MACE-MPA-0 (machine-learned potential) predicts that Sr4Sn3O10 (space group I4/mmm) ((100) biaxial strain, ε = +1.6%) has an atomic volume of 15 A^3/atom.
PBEsol gives Co4Ni3Ga (space group I4/mmm) (-0.5% biaxial strain in the (001) plane) an atomic volume of 11 A^3/atom.
HSE06 predicts that Cd3Zn2STe4 (space group Cm) (at 1 GPa) has an atomic volume of 30 A^3/atom.
r2SCAN predicts that IrMoO5 (space group Pmma) has an atomic volume of 11 A^3/atom.
LDA gives CaLiGa3 (space group I-4m2) (-4.5% uniaxial strain along [100]) an atomic volume of 18 A^3/atom.
SCAN predicts that YGaN2 (space group P3m1) has an atomic volume of 15 A^3/atom.
r2SCAN predicts that ilmenite NiTiO3 (space group R-3) has an atomic volume of 10 A^3/atom. Measurements on NiTiO3 (R-3) find a volume of 10.11 Å³/atom (diffraction).
r2SCAN+rVV10 gives Ba2CuSi2O7 (space group P-42_1m) (at a pressure of 2 GPa) an atomic volume of 15 A^3/atom. Experiment gives Ba2CuSi2O7 (P-421m) at ambient pressure a volume of 15.19 Å³/atom (diffraction).
PBEsol gives ZnS (space group P6_3/mmc) an atomic volume of 23 A^3/atom. Experiment gives ZnS (8-layer polytype, P63mc) a volume of 19.71 Å³/atom (diffraction).
PET-OMat-S (machine-learned potential) gives Ti4GaS8 (space group F-43m) an atomic volume of 19 A^3/atom.
r2SCAN+D3(BJ)-ATM gives C2Cl16Si6 (space group P-1) (at a pressure of 4.5 GPa) an atomic volume of 20 A^3/atom.
PBEsol gives Al2Si2O7 (space group P2_1/c) an atomic volume of 10 A^3/atom.
r2SCAN+D3(BJ) gives C6H18Si2Se (space group C2/c) an atomic volume of 10 A^3/atom.
PBEsol gives HfZrB4 (space group P6/mmm) (-2% biaxial strain in the (10-10) plane) an atomic volume of 10 A^3/atom.
BEEF-vdW predicts that IrCo11 (space group P-62m) has an atomic volume of 11 A^3/atom.
PBEsol predicts that InAl2NSb2 (space group Cm) has an atomic volume of 22 A^3/atom.
r2SCAN gives V2MoNi (space group P4/mmm) (at a pressure of 6 GPa) an atomic volume of 13 A^3/atom.
rev-vdW-DF2 predicts that LiH3O2 (space group C2/m) (+1.5% biaxial strain in the (001) plane) has an atomic volume of 8 A^3/atom. Measurements on unstrained LiH3O2 (C2/m) find a volume of 7.59 Å³/atom (diffraction).
PBEsol gives LuScNi2Ga4 (space group Amm2) an atomic volume of 15 A^3/atom.
r2SCAN predicts that Hf6Bi2As (space group P-62m) has an atomic volume of 22 A^3/atom.
MACE-MPA-0 (machine-learned potential) gives CaIrO3-type Ga2O3 an atomic volume of 10 A^3/atom. Measurements on Ga2O3 (C2/m) find a volume of 10.44 Å³/atom (273 K, diffraction).
r2SCAN gives TiIr2Ga (space group I4/mmm) (-1% uniaxial strain along [001]) an atomic volume of 14 A^3/atom.
CHGNet 0.3.0 (machine-learned potential) gives Rb3N (space group Pm-3m) an atomic volume of 53 A^3/atom.
PBEsol predicts that Y6Cu6InGe2 (space group C2/m) (at 15 GPa) has an atomic volume of 17 A^3/atom.